Computed values

PBEsol+D3 gives Ga4PAs3 (Pm) (at 1 GPa) a volume per atom of 22 Å³ per atom. PW91 gives Cd7S6Se (R3m, rhombohedral) (-1.5% (0001) biaxial strain) a volume per atom of 26 Å³ per atom. PET-OMat-S (machine-learned potential) predicts that ordered Sc0.75In0.25N (P4/mmm, tetragonal) has a volume per atom of 12 Å³ per atom. GGA-PBEsol gives zinc-blende BeTe a volume per atom of 22 Å³ per atom. PBE+D3 predicts that ordered AlSb0.75As0.25 (Amm2, orthorhombic) has a volume per atom of 28 Å³ per atom. optB88-vdW gives zinc-blende GaSb (F-43m, cubic) a volume per atom of 30 Å³ per atom. PW91 predicts that Nb3Sn (Pm-3m, cubic) (-0.5% (111) biaxial strain) has a volume per atom of 19 Å³ per atom. When unstrained Nb3Sn (Pm-3n) is measured, the volume is 18.42 Å³/atom (diffraction). PET-OMat-S (machine-learned potential) predicts that AgMnO2 (R-3m) (remark: doubtful: it relaxed to a cell whose proportions differ from the given one's by over 8%) has a volume per atom of 13 Å³ per atom. MACE-MPA-0 (machine-learned potential) predicts that O2SeV2 (I4/mmm, tetragonal) has a volume per atom of 13 Å³ per atom. rev-vdW-DF2 predicts that RuO4 (C2/c) (-0.8% uniaxial strain along [001]) has a volume per atom of 15 Å³ per atom. GGA-PBEsol predicts that Cu2Mg Laves phase (under 20 GPa) has a volume per atom of 12 Å³ per atom. As measured, Cu2Mg (Fd-3m) at ambient pressure has a volume of 14.42 Å³/atom (diffraction). GGA-PBE predicts that C2ScTlZn (P-4m2, tetragonal) (under 15 GPa) has a volume per atom of 15 Å³ per atom. LDA predicts that AlLi2SbZn2 (R3m, rhombohedral) (under uniaxial strain of -1% in the [0001] direction) has a volume per atom of 17 Å³ per atom. PET-MAD-S 1.6 (machine-learned potential) predicts that Ta4VCN4 (Cm) (+1.5% uniaxial strain along [001]) has a volume per atom of 11 Å³ per atom. GGA-PBEsol predicts that MnSnNP (P3m1) (-1% uniaxial strain along [1-100]) has a volume per atom of 16 Å³ per atom. GGA-PBEsol gives fergusonite LaNbO4 (C2/c) (+3% biaxial strain in the (001) plane) a volume per atom of 14 Å³ per atom. In the lab, unstrained LaNbO4 (C2/c) shows a volume of 13.85 Å³/atom (diffraction). PET-OMat-S (machine-learned potential) predicts that CaCu5-type LaCo5 (P6/mmm) (-0.8% biaxial strain in the (11-20) plane) has a volume per atom of 14 Å³ per atom. As measured, unstrained LaCo5 (P6/mmm) has a volume of 14.96 Å³/atom (diffraction). GGA-PBEsol gives Hf2ZrVO8 (Cmmm) (-2.4% biaxial strain in the (001) plane) a volume per atom of 11 Å³ per atom. r²SCAN predicts that beta-PtO2 (Pnnm) (-1.2% biaxial strain in the (001) plane) has a volume per atom of 11 Å³ per atom. optB88-vdW predicts that AlBiS3 (R3c, rhombohedral) has a volume per atom of 22 Å³ per atom. GGA-PBE predicts that AsFeO4 (Cmcm, orthorhombic) has a volume per atom of 12 Å³ per atom. In the lab, AsFeO4 (P21/c) shows a volume of 12.36 Å³/atom (diffraction). SevenNet-l3i5 (machine-learned potential) predicts that L10 IrMn (P4/mmm) (-1.2% biaxial strain in the (110) plane) has a volume per atom of 13 Å³ per atom. As measured, unstrained IrMn (P4/mmm) has a volume of 13.53 Å³/atom (diffraction). GGA-PBEsol gives O2Sn (C2221, orthorhombic) a volume per atom of 23 Å³ per atom. When O2Sn (P42/mnm) is measured, the volume is 11.92 Å³/atom (diffraction). GFN1-xTB (tight binding) gives wurtzite GaN (P63mc) (-2.4% uniaxial strain along [1-100]) a volume per atom of 13 Å³ per atom. In the lab, unstrained GaN (P63mc) shows a volume of 11.52 Å³/atom (diffraction). revPBE gives NbO6RuSr2 (I4/m, tetragonal) a volume per atom of 13 Å³ per atom. GGA-PBEsol gives HfZrCr2N4 (Pmm2) a volume per atom of 10 Å³ per atom. PET-OMat-S (machine-learned potential) predicts that TmAu (Pm-3m) has a volume per atom of 22 Å³ per atom. In experiments on it, the volume is 21.73 Å³/atom (diffraction). GGA-PBEsol gives MgCdZnO3 (P3m1) (+1% biaxial strain in the (11-20) plane) a volume per atom of 11 Å³ per atom. SevenNet-l3i5 (machine-learned potential) predicts that ordered Sn0.5Ge0.5O2 (Cmmm, orthorhombic) has a volume per atom of 11 Å³ per atom. rigid-ion Morse (force field) gives BaO6SrZr2 (P4/mmm, tetragonal) (-0.75% (001) biaxial strain) a volume per atom of 14 Å³ per atom. r²SCAN gives marcasite-type As2Ru a volume per atom of 17 Å³ per atom. As measured, it has a volume of 16.61 Å³/atom (diffraction). PET-OMat-S (machine-learned potential) gives NiPt (R-3m, rhombohedral) a volume per atom of 13 Å³ per atom.